Formula & Symmetry & System & Method & Remark & Result & experiment \\
\hline
Y₃AsS₂ & P3̄m1, no. 164 & - & DFT-r2SCAN & - & volume 22.3 Å³ per atom & - \\
intermetallic DyMnOs & Cmcm, no. 63 & - & DFT-r2SCAN & 4f moments left out & largest atomic moment 3.42 μB; magnetisation 0.00 T; size of the spin polarisation at Fermi level 0.00 %; lead of parallel spins over the best other order -121 meV per magnetic atom & - \\
Cu₃SbSe₄ & Pmn2₁, no. 31 & - & r²SCANh & - & volume 22.5 Å³ per atom & Cu3SbSe4 (I-42m): volume = 22.59 Å³/atom (diffraction) \\
Tl₂ThTe₃ (thallium thorium telluride) & P2₁/m, no. 11 & elements: metals & r²SCAN+rVV10 & - & energy of the cheapest swap of two unlike atoms 0.80 eV & - \\